crystal & symmetry & system & method & result & measured \\
\hline
NbNBr & R-3m & - & r²SCAN+rVV10 & density 5.93 g/cm³; cohesive energy 5.53 eV/atom; states at Fermi level 0.278 per eV per atom & - \\
monoclinic AlAsTe3 & P21/m & - & vdW-DF3-opt2 & magnetic moment 0.00 μB per atom & - \\
monoclinic SrGeB2O6 & P21/c & - & G₀W₀@r²SCAN & least direct gap by G0W0 from r2SCAN 7.61 eV; excess of the least direct gap over the band gap by G0W0 from r2SCAN 0.00 eV & - \\
orthorhombic TaMn2As2F3 & Amm2 & - & r²SCAN+rVV10 & largest atomic moment 3.89 μB; magnetisation 0.00 T; size of the spin polarisation at Fermi level 0.0 %; lead of parallel spins over the best other order -50 meV per magnetic atom & - \\
triclinic CuWO4 & P-1 & - & r2SCAN & magnetic moment 0.00 μB per atom & - \\
hexagonal MnScB4 & P6/mmm & - & r2SCAN & formation energy -0.64 eV per atom & - \\
trigonal Be2CaSb2 & P-3m1 & - & HSE06 & calculated least direct gap 1.57 eV; density 4.55 g/cm³ & - \\
BeCN2 & Pna21 & - & r2SCAN & shear modulus 309 GPa; Young's modulus 705 GPa & - \\
rutile SnO2 & P42/mnm & - & r2SCAN & shear modulus 98 GPa; Young's modulus 255 GPa & shear modulus = 101.8 GPa (cassiterite (rutile structure), 298 K, isotropic average), Young's modulus = 263 GPa (298 K) \\
LiPd2Si & Fm-3m & - & r2SCAN & density 8.00 g/cm³; cohesive energy 4.29 eV/atom; states at Fermi level 0.38 per eV per atom & - \\
rhombohedral BiLiF6 & R-3 & - & r2SCAN & magnetic moment 0.00 μB per atom & - \\
SrPtSi & P21/c & - & r2SCAN & density 7.49 g/cm³; energy above competing phases 80 meV/atom; cohesive energy 5.06 eV/atom; states at Fermi level 0.24 per eV per atom & - \\
ilmenite BiNaO3 & R-3 & (0001) slab, against: water & band alignment (HSE06, as a correction to r²SCAN) & margin for making hydrogen at pH 7 by HSE06 -0.22 eV; margin for making oxygen at pH 7 by HSE06 1.64 eV; limiting margin for splitting neutral water by HSE06 -0.22 eV & - \\
rock-salt AgI & - & spin-paired calculation & r²SCAN+rVV10 & formation energy -0.26 eV per atom & AgI (phase not stated): formation enthalpy = -61.84 kJ/mol (298 K) \\
hexagonal PtMo3 & P63/mmc & - & r2SCAN & volume 15.5 Å³ per atom & PtMo3 (Pm-3n): volume = 15.50 Å³/atom (diffraction) \\
tetragonal GdLi3F6 & P4/nmm & - & r²SCAN+rVV10 & formation energy -3.63 eV per atom & - \\
TlNi2Se2 & I4/mmm & no spin & r2SCAN & shear modulus 14 GPa; Young's modulus 38 GPa & - \\
cubic Al2IrRh & Fm-3m & - & r2SCAN & formation energy -1.11 eV per atom & - \\
TiMoB2 & Amm2 & - & PBE & volume 10.3 Å³ per atom & - \\
orthorhombic V3B4 & Immm & - & r2SCAN & formation energy -0.88 eV per atom & formation enthalpy = -486.6 kJ/mol (298 K) \\
orthorhombic Cr2RbF6 & P212121 & - & r²SCAN+U & largest atomic moment 3.10 μB; magnetisation 0.00 T; lead of parallel spins over the best other order -2.3 meV per magnetic atom & - \\
tetragonal Zr2LuSi2 & P4/mbm & - & r2SCAN & magnetic moment 0.11 μB per atom & - \\
tetragonal Ba3SiO5 & I4/mcm & - & QSGW & calculated band gap 7.19 eV & - \\
tetragonal CdRb2F4 & I4/mmm & - & r2SCAN & volume 19.3 Å³ per atom & - \\